Ti2MnIr2CuGa2 (P-4m2), Sn substituting for Ga, 1 in 8 | r2SCAN | length of lattice vector a 4.252 Å | lattice parameter c 6.115 Å | ⟨d⟩ from the doped site to its 8 NNs 2.679 Å | relative change in mean atomic volume 1.486 %
hexagonal SnPdAg<sub>2</sub> (P-6m2), (11-20) slab, 4.5-Å-thick slab | HLE17 (remark: doubtful) | density of electronic states g(E) within roughly 0.2 eV on either side of the Fermi level 0.457 states/eV per atom
trigonal RuNb<sub>2</sub> (P-3m1), (10-10) slab, 3.9-Å-thick slab | MS1 (remark: doubtful: it includes the strain energy of another functional's geometry) | surface energy per unit area 2.71 J m⁻²
tetragonal PtIrW<sub>2</sub> (P4/mmm), (110) slab, 3.9-Å-thick slab | r2SCAN+rVV10+SOC | work function 4.75 eV
β-InSe, Rh<sub>Se</sub> defect, site fraction 1/16 | r2SCAN+rVV10 (remark: doubtful) | ΔE<sub>sub</sub> 3.23 eV
tetragonal InPd<sub>4</sub>Ca<sub>2</sub>Sb<sub>3</sub> (P-4m2), neutral In<sub>Sb</sub> defect (4-fold site), relative to the pure elements, supercell of 30 atoms | MACE-MPA-0 (machine-learned potential) | defect formation enthalpy ΔH<sub>f</sub> 0.19 eV
A15 RuCr<sub>3</sub> (Pm-3n) | PBEsol | cell volume per atom 12.0 Å³/atom
monoclinic GaSe (Cm) | HISS | calculated band gap E<sub>g</sub> 2.16 eV; vs measured: GaSe (P-6m2): band gap = 1.99 eV (band-edge photoluminescence peak)
tetragonal Ga<sub>3</sub>In (I4/mmm), (100) slab, 10.2-Å-thick slab | HSE06 (remark: doubtful: it includes the strain energy of another functional's geometry) | surface energy per unit area 0.51 J m⁻²
monoclinic RhFeS<sub>4</sub> (P2<sub>1</sub>/c), (010) slab, 11.0-Å-thick slab | PBEsol | density of electronic states g(E) within roughly 0.2 eV on either side of the Fermi level 0.425 states/eV per atom | DOS spin polarization near E<sub>F</sub> 5.33 % | maximum local spin moment 0.464 μ_B
monoclinic Pt<sub>2</sub>SnTaSe<sub>8</sub> (Pm), 2D form, 1 ML | r2SCAN+D3(BJ) | formation enthalpy -0.43 eV/atom
monoclinic Al<sub>2</sub>Zr<sub>2</sub>Hf<sub>2</sub>C<sub>5</sub> (Cm), Si<sub>Al</sub> defect (4-fold site), site fraction 1/6 | PBEsol | density of electronic states g(E) within roughly 0.4 eV on either side of the Fermi level 0.264 states/eV per atom
rhombohedral CdMg<sub>4</sub>Te<sub>5</sub> (R3m), (11-20) slab, 9.1-Å-thick slab | HSE06 | avg. NN distance r<sub>NN</sub> 2.747 Å | z<sub>max</sub> − z<sub>min</sub> of the slab's atomic positions 7.451 Å | minimum interatomic distance 2.725 Å
tetragonal ZrNaRb<sub>2</sub>OF<sub>5</sub> (I4mm), (100) slab, 6.1-Å-thick slab | SevenNet-l3i5+D3(BJ) (machine-learned potential) | surface energy per unit area 0.46 J m⁻²
Sc8In2AlGa (Imm2) | HSE06 | calculated band gap E<sub>g</sub> 0.00 eV
AlSiP3 (Pnma) | r2SCAN | cell volume per atom 17.8 Å³/atom; vs measured: volume = 17.61 Å³/atom (diffraction)